Computed values

rock-salt GaTe in Fm-3m, Pb substituting for Ga, 1 in 27
functional: DFT-PBEsol
remark: doubtful
DOS near EF (about ±0.4 eV): 0.464 states/eV per atom

CoIn5 in I4/mcm, no. 140, (100) slab, 6.9 Å thick film
functional: hybrid DFT (HSE06)
DOS near EF (about ±0.4 eV): 0.451 states/eV per atom

Ba2Br2CN2 in C2/m, no. 12, neutral native bromine interstitial (Br_i), 28-atom supercell, elemental reference states
functional: DFT-PBEsol
ΔEf: 0.4 eV

La2BiTe in I41/amd, (101) surface, 11.6 Å film
functional: WC
remark: doubtful: it includes the strain energy of another functional's geometry
surface energy γ: 0.8 J/m^2

rock-salt YN in Fm-3m, Pb substituting for Y, 1 in 16
functional: PET-OMat-S (machine-learned potential)
substitutional energy: 5.6 eV

rhombohedral Al4C3 in R-3m, Ge substituting for C (5-fold site), 1 in 27
functional: DFT (LDA)
remark: doubtful: it includes the strain energy of another functional's geometry
substitutional energy: 4.1 eV

CoRu3Ag6Cu6 in Pm
functional: HSE12
net magnetization: 0.4 μB per atom

Fe4Co in Fmmm, (010) surface, 7.9 Å film
functional: PBEsol+DMFT
computed band gap: 0.0 eV

Na4NpO5 in I4/m, no. 87
functional: PBEsol+SOC
remark: doubtful: the moment doesn't fit the electron count, so bands are partly filled on this k-mesh
maximum spin magnetic moment on a single atom: 0.967 μ_B
maximum on-site orbital magnetic moment (absolute value): 0.620 μ_B

PPu4Sb3 in Pm-3m, no. 221
functional: hybrid DFT (HSE06)
DOS near EF (about ±0.4 eV): 0.416 states/eV per atom
spin polarization ratio near the Fermi energy: 83.09 %
maximum spin magnetic moment on a single atom: 5.014 μ_B

MoRuVW in F-43m, no. 216, (110) slab, 4.3 Å thick film
functional: DFT-PBEsol
E_vac − EF: 4.6 eV

Mg3S2Se in Immm, (100) surface, 5.6 Å film
functional: hybrid DFT (HSE06)
average nearest-neighbor distance ⟨dNN⟩: 2.546 Å
film thickness measured between the outermost atomic centers: 3.938 Å
closest atom–atom distance: 2.482 Å

Ni3Bi2Se2 in I213, neutral Ni vacancy, 28-atom cell
functional: hybrid DFT (HSE06)
DOS near EF (about ±0.4 eV): 0.243 states/eV per atom

AlFe2W in P4/mmm, no. 123, (110) slab, 12.1 Å thick film
functional: HSEsol
remark: doubtful: it includes the strain energy of another functional's geometry
surface energy γ: 3.0 J/m^2

AlC2MoNb2 in P3m1, no. 156, neutral molybdenum vacancy defect (Vac_Mo) (3-fold site), 48 atoms/cell
functional: hybrid DFT (HSE06)
DOS near EF (about ±0.4 eV): 0.308 states/eV per atom

RuSb2Y6 in P-62m, no. 189, neutral yttrium vacancy defect (Vac_Y) (12-fold site), 27 atoms/cell
functional: DFT (r2SCAN)
DOS near EF (about ±0.4 eV): 0.861 states/eV per atom

CuPt6Sb in P4/mmm, no. 123, substitutional rhodium impurity at the platinum site (Rh_Pt) (next to 4 Cu and 8 Pt), on 1 of 24 sublattice sites
functional: SOGGA
remark: doubtful: it includes the strain energy of another functional's geometry
substitutional energy: 0.3 eV

Au2BaSe4Si in I222, no. 23, neutral selenium vacancy defect (Vac_Se), 32-atom supercell, elemental reference states
functional: rev-vdW-DF2
remark: doubtful: it includes the strain energy of another functional's geometry
ΔEf: 1.4 eV

phi-AgIn2, substitutional copper impurity at the silver site (Cu_Ag), on 1 of 8 sublattice sites
functional: DFT (r2SCAN)
substitutional energy: 0.1 eV

BeSe2Zn in Pmc21, no. 26, neutral selenium vacancy defect (Vac_Se) (site 2 of 2), 32 atoms/cell
functional: r2SCAN+rVV10
computed largest spacing between adjacent energy levels near the Fermi level: 2.439 eV
computed HOMO-LUMO gap: 2.439 eV

Ce2Fe12Co5 in R-3m, neutral Co vacancy (13-fold site), 38-atom cell, from the pure elements
functional: DFT (r2SCAN)
remark: doubtful
ΔEf: 2.0 eV

silicon arsenide, neutral arsenic-on-silicon antisite (As_Si) (site 2 of 3) in a sheet, 36 atoms/cell
functional: DFT-PBEsol
E_vac − EF: 4.1 eV

SrMg4 in I4/m
functional: DFT (r2SCAN)
mean atomic volume: 28 Å³ per atom
experiment: SrMg4 (P63/mmc): volume = 30.15 Å³/atom (diffraction)

Ag3SbSe3 in R-3, Bi substituting for Sb, 1 in 4
functional: SCAN+rVV10
computed largest spacing between adjacent energy levels near the Fermi level: 0.670 eV
computed HOMO-LUMO gap: 0.670 eV